When KLaTi2O6 (Amm2) (+1.2% shear strain between [001] and [100]) is calculated with r²SCAN+rVV10, the calculated bandgap is 2.5 eV.

When Bi2RuTiO6 (No. 25) is calculated with LDA, the calculated bandgap is 0.0 eV.

When Cd2Ti2P3Cl3 (C2/m) is calculated with HSE06, the calculated bandgap is 0.9 eV.

When spinel cobalt rhodite is calculated with r²SCAN, the calculated bandgap is 1.0 eV.

Experimentally, Al1.5Ga0.5O3 (alloy, R-3c) has a band gap of 7.88 eV (film, XPS energy-loss onset). We ran HSE06@PBE on ordered Al1.5Ga0.5O3 (No. 8) ((010) plane strained biaxially by +3%) and found that its calculated bandgap is 5.0 eV.

We ran GW (G0W0 from PBE) on AgCu3O2 (No. 166) (at 4 GPa) (remark: doubtful: the step to a band edge, which was taken from another method's bands, may not hold here) and found that its calculated bandgap is 1.4 eV.

In experiments on LiO (P63/mmc), the optical gap is 3.0 eV (powder, 295 K, UV/Vis diffuse reflectance). We ran LDA on LiO (lithium peroxide) (No. 131) and found that its calculated bandgap is 0.0 eV.

We ran PBEsol on Hf5CuSn3 (No. 193) (ε_[0001] = -2.4%, uniaxial) and found that its calculated bandgap is 0.0 eV.

We ran optB88-vdW on a 2D slab of ordered MoSe0.5Te1.5 (+1% in-plane uniaxial strain perpendicular to the shortest lattice vector) and found that its calculated bandgap is 1.2 eV.

We ran PBE+U on CoFe2O4 (cobalt ferrite) (No. 227) ((001) plane strained biaxially by -3%) and found that its calculated bandgap is 0.5 eV.

When Bi4Sb2Te9 (No. 12) (ε_[010] = -4.5%, uniaxial) is calculated with r²SCAN+D4 (remark: doubtful: the gap is so narrow that the bands may be crossed or inverted), the calculated bandgap is 0.1 eV.

We ran GW (G0W0 from PBE) on In2AlAs3 (No. 119) ((110) plane strained biaxially by -3.6%) and found that its calculated bandgap is 0.8 eV.

We ran HSEsol on YAlGa2N4 (No. 8) (lattice parameters set to YScGa2N4 values) and found that its calculated bandgap is 1.9 eV.

We ran LDA on ordered LiCl0.75Br0.25 (No. 65) (ε_[100] = -3%, uniaxial) and found that its calculated bandgap is 5.3 eV.

We ran HSE06@PBE on ordered ZnSn0.5Ge0.5O3 (No. 146) and found that its calculated bandgap is 2.9 eV.

We ran LDA on LiTaS3 (No. 38) and found that its calculated bandgap is 0.0 eV.